{"compound": "Mo4S2SeTe5", "space_group": "Pm", "method": "LDA", "remark": "doubtful", "electron band mass [mₑ]": 0.60}
{"compound": "CrVO3", "space_group": "R3c", "method": "PBE", "cell volume per atom [Å³ per atom]": 10}
{"compound": "CrTiRb₆O₇", "space_group": "Pc, #7", "method": "r²SCAN", "highest spin magnetic moment among all atomic sites [μB]": 1.820}
{"compound": "SnGeSi2O8", "space_group": "Cmm2", "method": "PBEsol", "cell volume per atom [Å³ per atom]": 9}
{"compound": "SnK₂Cl₆", "space_group": "Fm3̄m, #225", "method": "GW (G0W0 from PBE)", "calculated smallest direct gap [eV]": 4.678}
{"compound": "GeBiSbS₄", "space_group": "R3m, #160", "system": "biaxially strained by +2% in the (0001) plane", "method": "rev-vdW-DF2", "remark": "doubtful: the gap is so narrow that the bands may be inverted", "electron band mass [mₑ]": 0.77}
{"compound": "TiZrHf₂O₈", "space_group": "I4̄2m, #121", "method": "MACE-MPA-0+D3(BJ) (machine-learned potential)", "cell volume per atom [Å³ per atom]": 11}
{"compound": "NaAg3I4", "space_group": "P-43m", "method": "PET-MAD-S 1.6 (machine-learned potential)", "VRH shear modulus G [GPa]": 3.35, "aggregate Young's modulus Y (VRH) [GPa]": 9.58, "elastic constant C11 [GPa]": 24.55, "elastic constant C12 [GPa]": 21.42, "elastic constant C44 [GPa]": 5.55}
{"compound": "Ni2In-type SnMn₂", "system": "uniaxial strain ∥ [11̄00]: +1%, transverse dimensions constant", "measured": "unstrained SnMn2 (P63/mmc): saturation moment per atom = 0.9 μB", "method": "PBE", "net magnetic moment μ [Bohr magnetons per atom]": 2.0}
{"compound": "Ni₈GeSi₇", "space_group": "Pm, #6", "system": "biaxially strained by -1% in the (100) plane", "method": "PBEsol", "electronic DOS in a window of about ±0.4 eV centered on the Fermi energy [states/eV per atom]": 0.288, "energy relative to the unstrained structure [meV atom⁻¹]": 2.428, "average in-plane stress (tensile positive) [GPa]": -3.247}
{"compound": "CdS", "space_group": "P63mc", "system": "+1.2% shear strain between [11-20] and [1-100]", "measured": "unstrained CdS (phase not stated): electron mass = 0.2 m_e (isotropic)", "method": "PBE", "electron band mass [mₑ]": 0.12}
{"compound": "In₂O₃", "space_group": "C2/m, #12", "measured": "In2O3 (cubic bixbyite, Ia-3): optical gap = 3.75 eV", "method": "PW91", "calculated smallest direct gap [eV]": 0.772}
{"compound": "Nb₂TaBaO₆", "space_group": "Amm2, #38", "method": "MACE-MPA-0 (machine-learned potential)", "bulk elastic modulus [GPa]": 151}
{"compound": "CoSrOTe", "space_group": "Cmcm, #63", "method": "HSE06", "calculated bandgap [eV]": 0.0}
{"compound": "TaSrNO₂", "space_group": "Pmm2, #25", "method": "MACE-MPA-0 (machine-learned potential)", "remark": "doubtful", "structural energy difference relative to the I4/mcm form [meV atom⁻¹]": 16.57}
{"compound": "Au2CuInSn4", "space_group": "P2/m", "system": "+0.75% uniaxial strain along [100]", "method": "r²SCAN", "unit-cell parameter a [Å]": 5.548, "b [Å]": 4.328, "unit cell dimension c [Å]": 7.933, "mass density [g/cm³]": 9.198, "average nearest-neighbour interatomic distance [Å]": 2.757, "shortest In nearest-neighbour distance [Å]": 2.774}
{"compound": "Mo₃WS₄Se₄", "space_group": "P3m1, #156", "system": "biaxially strained by -1.2% in the (0001) plane", "method": "PBE+D3(BJ)", "unit-cell parameter a [Å]": 3.174, "unit cell dimension c [Å]": 24.97, "mass density [g/cm³]": 6.983, "average nearest-neighbour interatomic distance [Å]": 2.449, "shortest Mo nearest-neighbour distance [Å]": 2.396, "longest Mo bond length in the first coordination shell [Å]": 2.517}
{"compound": "Ga₄FeCa", "space_group": "Pmma, #51", "method": "PBE", "net magnetic moment μ [Bohr magnetons per atom]": 0.1}
{"compound": "TaNbAsP", "space_group": "Pmm2", "system": "+1.5% biaxial strain in the (001) plane, other dimensions held", "method": "r²SCAN", "average nearest-neighbour interatomic distance [Å]": 2.587, "shortest As nearest-neighbour distance [Å]": 2.628, "longest As bond length in the first coordination shell [Å]": 2.638}
{"compound": "Ga₄Te₃Se", "space_group": "P3m1, #156", "system": "uniaxial strain ∥ [0001]: +3%", "method": "vdW-DF-cx", "calculated smallest direct gap [eV]": 0.607}
{"compound": "In₃PAs₂", "space_group": "P3m1, #156", "system": "uniaxial strain ∥ [0001]: +2%, transverse dimensions constant", "method": "PBE", "lowest optical phonon frequency at Γ (imaginary shown as negative) [cm⁻¹]": 38.34}
{"compound": "Dy2Mn2O7", "space_group": "Fd-3m", "method": "r²SCAN", "remark": "4f levels left out", "calculated band gap on the k-point mesh, which may exceed the true gap (0 if below 0.1 eV) [eV]": 1.52}
{"compound": "cubic TiCaO₃", "space_group": "Pm3̄m, #221", "system": "P = 3 GPa", "measured": "TiCaO3 (Pnma) at ambient pressure: volume = 11.18 Å³/atom (diffraction)", "method": "PBE", "cell volume per atom [Å³ per atom]": 12}
{"compound": "HfOS", "space_group": "P2₁3, #198", "method": "r²SCAN0", "calculated smallest direct gap [eV]": 5.777}